Experimentally, ZrO2 (P21/c) has a volume of 11.74 Å³/atom (diffraction). HSE predicts that anatase-type zirconium(IV) oxide in I41/amd has a volume per atom of 14 Å³/atom. r²SCAN gives Nb3Co4Ge4 in Immm a volume per atom of 14 Å³/atom. HSE predicts that Mo3Co3Ag2 in Pmm2 (remark: doubtful) has a volume per atom of 15 Å³/atom. Experimentally, unstrained MgSiO3 (Pbca) has a volume of 10.41 Å³/atom (diffraction). r²SCAN gives CaIrO3-type magnesium metasilicate (-2% biaxial strain in the (001) plane) a volume per atom of 8 Å³/atom. PET-OMat-S (machine-learned potential) predicts that Ta2Rh3 in I4/mmm has a volume per atom of 16 Å³/atom. PET-MAD-S 1.6 (machine-learned potential) gives Ag3InAl2Se6 in I-4 (at 4 GPa) a volume per atom of 24 Å³/atom. r²SCAN predicts that ordered Mg0.75Hg0.25Se in Pmm2 has a volume per atom of 27 Å³/atom. Measurements on unstrained Ta3O8 (Pmma) find a volume of 13.02 Å³/atom (diffraction). HSEsol predicts that Ta3O8 in Pmma (-1.5% uniaxial strain along [010]) has a volume per atom of 13 Å³/atom. As measured, unstrained SO3 (P21/c) has a volume of 13.78 Å³/atom (diffraction). r2SCAN+D3(BJ) gives sulfur(VI) oxide in P21/c (-2% uniaxial strain along [001]) a volume per atom of 12 Å³/atom. GGA-PBEsol gives ZrPd5Ga in P4/mmm (-2% uniaxial strain along [001]) a volume per atom of 16 Å³/atom. r²SCAN predicts that Zr4HfSiN2 in P-6m2 has a volume per atom of 17 Å³/atom. r²SCAN gives NiVO4 in P2/c a volume per atom of 9 Å³/atom. MACE-MPA-0 (machine-learned potential) gives SnSiNi6Ge4 in P6/mmm a volume per atom of 14 Å³/atom. r²SCAN predicts that K2ScAlF4Cl4 in I4/mmm has a volume per atom of 20 Å³/atom. GGA-PBEsol predicts that Ba9Ge4O in I4/m has a volume per atom of 35 Å³/atom. GGA-PBEsol gives CaPtGa6 in P4/mmm (-1% biaxial strain in the (001) plane) a volume per atom of 19 Å³/atom.